Sc3AlN4 [I4/mmm], neutral Sc-on-Al antisite, 32-atom cell / DFT-HSE06 / calculated largest gap near E$_F$ 1.266 eV / calculated highest occupied to lowest unoccupied eigenvalue gap 1.266 eV
As$_4$Cl$_3$P$_3$ [#7] / DFT-HSE06 / calculated largest gap near E$_F$ 1.302 eV / calculated highest occupied to lowest unoccupied eigenvalue gap 1.302 eV
6H-CSi [#186], neutral interstitial copper atom (Cu$_{i}$), supercell of 48 atoms / DFT-PBE / calculated largest gap near E$_F$ 1.847 eV / calculated highest occupied to lowest unoccupied eigenvalue gap 0.000 eV; vs experiment: undoped CSi (α (mainly 6H), P63mc): band gap 2.86 eV (298 K)
cubic BaZrO3 [Pm-3m], N substituting for O, 16.7% N / B3LYP / calculated largest gap near E$_F$ 2.152 eV / total magnetic moment per cell 1 μB / max. atomic spin moment m$_s$ 0.607 μB; vs experiment: undoped BaZrO3 (perovskite, Pm-3m): band gap 5.0 eV (powder, optical spectroscopy)
MgCd$_3$ZnTe$_5$ (magnesium cadmium zinc telluride) [#8] / DFT (LDA) / calculated largest gap near E$_F$ 0.811 eV / calculated highest occupied to lowest unoccupied eigenvalue gap 0.811 eV
Ba$_2$ZrSnO$_6$ (barium zirconium tin oxide) [#123], bismuth substitutional on zirconium (BiZr), 1 out of 4 / DFT-HSE06 (remark: doubtful) / calculated largest gap near E$_F$ 1.313 eV / total magnetic moment per cell 0.500 μB / max. atomic spin moment m$_s$ 0.088 μB; vs experiment: undoped BaZr0.5Sn0.5O3 (alloy, Pm-3m): band gap 4.2 eV (UV-vis diffuse reflectance at room temperature)
AgI (silver iodide) [#119], sulfur substitutional on iodine (SI), doped at 1 in 16, biaxially strained by +3% in the (001) plane / DFT-HSE06 / calculated largest gap near E$_F$ 1.858 eV / calculated highest occupied to lowest unoccupied eigenvalue gap 0.265 eV / max. atomic spin moment m$_s$ 0.238 μB; vs experiment: undoped AgI (phase not stated): band gap 2.8 eV (direct)
O$_8$Si$_2$TaY [#119], neutral silicon vacancy (VSi) (site 1 of 2), supercell of 36 atoms / DFT-PBEsol / calculated largest gap near E$_F$ 2.027 eV / calculated highest occupied to lowest unoccupied eigenvalue gap 2.027 eV